First-principles data

Calculations on the (010) surface of HfZr2CN2 (Imm2) (4.6 Å film) with PET-OMAD-S (machine-learned potential) yield a surface energy of 1.58 J/m2.
Calculations on Hf₂VC₃ (Immm) with PET-OMat-S (machine-learned potential) yield a transverse speed of sound in a polycrystal of 3.972 km/s and an elastic Debye temperature of 580.9 K.
In the lab, Ca2AuN (Cmcm) shows a = 3.581, b = 18.064, c = 4.919 Å (diffraction, on the paper's own axes). Calculations on Ca₂AuN (Cmcm) with GGA-PBEsol yield a lattice constant a of 3.488 Å, a lattice constant b of 18.05 Å, a lattice constant c of 4.892 Å, a density of 6.278 g/cm³, a mean distance to the nearest neighbour of 2.500 Å and a shortest distance between two atoms of 2.373 Å.
Calculations on ScIn₃N₄ (Pm3̄m) with LAK yield an elastic Debye temperature of 533.2 K.
In experiments on ZnTe (F-43m), the electron affinity is 3.5 eV (approximate value). Calculations on the zinc blende ZnTe (110) surface (8.6 Å thick) with PBE0@PBE yield an electron affinity of 2.62 eV.
Calculations on the Ga₂AlAsSb₂ (100) surface (Imm2) (6.4 Å thick) with GGA-PBE yield an electron affinity of 4.65 eV.
Calculations on Hf substituting for Sc (site 2 of 2) in ScAl3N4 (Cm) (1 in 4) with r²SCAN yield a net spin moment of the cell of 1 μB and a largest spin moment on one atom of 0.214 μB.
In the lab, SiO2 (amorphous) shows an ionisation energy of 9.4 eV. With PBE+D3, we obtain for the (0001) surface of α-quartz SiO2 (P3221) (11.0 Å film) an ionization potential of 8.38 eV.
With GLLB-SC, we obtain for Zr₂SnGeSi₂N₈ (Pm) a calculated band gap of 3.10 eV.
Experimentally, InSe (R3m) has a band gap of 1.32 eV (rhombohedral, indirect). With HSE06@PBE, we obtain for γ-indium monoselenide (R3m) a calculated band gap of 0.85 eV.
With WC, we obtain for a (0001) film of silver (around 7 angstroms thick, outermost silver swapped out for indium) (remark: doubtful) a density of states within about 0.2 eV of the Fermi level of 0.295 states/eV per atom.
With HSE, we obtain for a (001) film of magnesium oxide (around 10 angstroms thick, outermost magnesium swapped out for germanium) a calculated band gap of 2.71 eV.
With PBE0@PBE, we obtain for the Cd₂ZnS₂Se (100) surface (I4̄m2) (8.1 Å thick) an ionization potential of 6.73 eV.
With DFT-LDA, we obtain for a V_Na[0] center in sodium hydride (I4/mmm) (+1% biaxial (001) strain, 32-atom supercell, H-rich conditions) (remark: doubtful: it includes the strain energy of another functional's geometry) a formation energy of 2.81 eV.
Calculations on Al4AsP3 (P-43m) with PET-OMAD-S+D3(BJ) (machine-learned potential) yield a formation energy of -0.47 eV/atom.
Calculations on sulvanite-type copper tantalum selenide with r²SCAN yield a formation energy of -0.60 eV/atom.